First-principles data

Q: What does PW91 give for a neutral missing Ni atom in CoNiSi4 [R-3m, No. 166] (periodic cell with 24 atoms)?
A: The electronic density of states near the Fermi level (within about 0.4 eV) is 0.261 states/eV per atom.

Q: What does DFT-LDA give for a neutral Mo-on-W antisite (next to 2 Se, 4 Te and 2 W) in W3MoSe4Te4 [Pm] (24-atom cell, from the pure elements) (remark: doubtful: it includes the strain energy of another functional's geometry)?
A: The defect formation enthalpy ΔHf is -0.45 eV.

Q: What does HSE give for Re substituting for Mo in WMoS4 [P-6m2] (1 in 4)?
A: The calculated largest energy gap near the Fermi level is 0.550 eV, the calculated energy gap between occupied and unoccupied states is 0.000 eV, the total spin magnetic moment of the cell is 1 μB and the largest local spin magnetic moment μ_spin is 0.366 μB.
Measurements on undoped WMoS4 (alloy, P63/mmc) find a band gap of 1.4 eV (photoluminescence at ambient conditions).

Task: estimate the HSE06@PBE result for an In4GaP4As(010) slab [Cm, No. 8] (t_film = 6.2 Å).
Answer: valence band maximum below the vacuum level 5.57 eV

Task: estimate the DFT-LDA result for Mo2SSe3 [Imm2, No. 44].
Answer: calculated largest energy gap near the Fermi level 0.714 eV and calculated energy gap between occupied and unoccupied states 0.714 eV

Task: estimate the MEAM (force field) result for a L12 MnNi3(111) slab (t_film = 4.0 Å).
Answer: surface energy per unit area 1.56 J m⁻²

Q: What does revPBE give for a (001)-oriented slab of nickel monosilicide (thickness of about 11 Å, with substitution of the outermost Ni by Pd)?
A: The calculated band gap is 0.00 eV.

Q: What does PBE+D3 give for an isolated sheet of antimony triselenide [Pnma, No. 62] (1L)?
A: The calculated minimum direct band gap is 0.855 eV.
As measured, bulk Sb2Se3 (orthorhombic, Pnma) has a smallest direct gap of 1.17 eV (298 K).

Q: What does HSE give for Cd3HgTeS3 [Cm] (remark: doubtful: it includes the strain energy of another functional's geometry)?
A: The Cd3HgTe4–Cd3HgS4 mixing energy (Cm endmembers as reference) is 35.05 meV/atom.

Q: What does GGA-PBEsol give for the (10-10) surface of HgSe [P3221] (4.9 Å film)?
A: The valence band maximum below the vacuum level is 5.31 eV.
Experiment gives HgSe (F-43m) an ionisation energy of 5.8 eV (photoelectric threshold).

Q: What does DFT-LDA give for a neutral missing Be atom (site 1 of 5) in Be5CdO6 [Cm, No. 8] (vs. pure elements, 36 atoms/cell)?
A: The defect formation enthalpy ΔHf is 8.67 eV.

Q: What does r2SCAN+rVV10 give for the (100) surface of rutile TiO2 [P42/mnm] (11.5 Å film)?
A: The valence band maximum below the vacuum level is 7.98 eV.
When TiO2 (P42/mnm) is measured, the ionisation energy is 7.36 eV (single crystal, (001) face, photoelectron spectroscopy).